Formula  Space group  Case  Method  Formation energy from the elements [eV atom⁻¹]  measured
PON  P-6  -  r2SCAN  -1.1  PON (alloy, I-42d): formation enthalpy -1.284 eV/atom (298 K, high-temperature solution calorimetry in sodium molybdate melt)
TiCu2O4  Imma  -  r2SCAN  -1.7  -
SrCuC  P-1  -  r2SCAN  -0.1  -
Mo3ZnN6  R3m  -  r2SCAN  -0.4  -
AuYF6  I4/m  -  r2SCAN  -2.8  -
BP3N6  P1  -  r2SCAN  -0.6  -
ZrSe2S  P21/m  -  r2SCAN+rVV10  -1.3  -
Zn3O  Pm  non-spin-polarized  r2SCAN  -0.8  -
GeMoSe5  Immm  -  r2SCAN+rVV10  -0.3  -
VRu2O5  P1  -  r2SCAN+U  -1.6  -
Mn4Rh2Cu2N  I4/mmm  -  r2SCAN  -0.3  -
Ni9Sn  P-3m1  -  r2SCAN  0.0  -
ZrTi2C  R-3m  -  r2SCAN  -0.5  -
InPb2SbTe4  R-3m  -  r2SCAN+rVV10  -0.3  -
MgSe  P4/nmm  -  r2SCAN+rVV10  -1.3  MgSe (phase not stated): formation enthalpy -65.2 kcal/mol (298 K)
SrW4Ge  Pmma  -  r2SCAN  -0.2  -
CuPd2Te2  C2  -  r2SCAN+rVV10  -0.2  -
CuV  Pbcm  -  PBEsol  0.0  -
Cu2AsF  P4122  -  r2SCAN+rVV10  -0.3  -
Lu2CuFeO5  P31m  -  r2SCAN+U  -2.7  -
Ti2AlN3  P-3m1  non-spin-polarized  r2SCAN  -1.8  -
InCu3O6  P-3m1  -  r2SCAN  -0.8  -
AlZnAgO3  P21/m  -  r2SCAN  -2.0  -
Be7B2C3  P63mc  -  r2SCANh  0.0  -
Zn2Mn3Ge5  P4/mmm  -  r2SCAN  0.1  -
Ti2GeO5  Imma  -  r2SCAN+U  -2.8  -
NiCuYS4  Pc  -  r2SCAN+rVV10  -1.1  -
Sn5In2V3  P-1  -  r2SCAN  0.0  -
CmPS3  P21/c  -  r2SCAN+rVV10  -1.2  -
PdTi2BaAs4  P-1  -  r2SCAN  -1.0  -
ordered InSb0.5As0.5  P3m1  -  r2SCAN+rVV10  -0.2  -
BaIr2S4  P21/m  no spin  r2SCAN  -1.0  -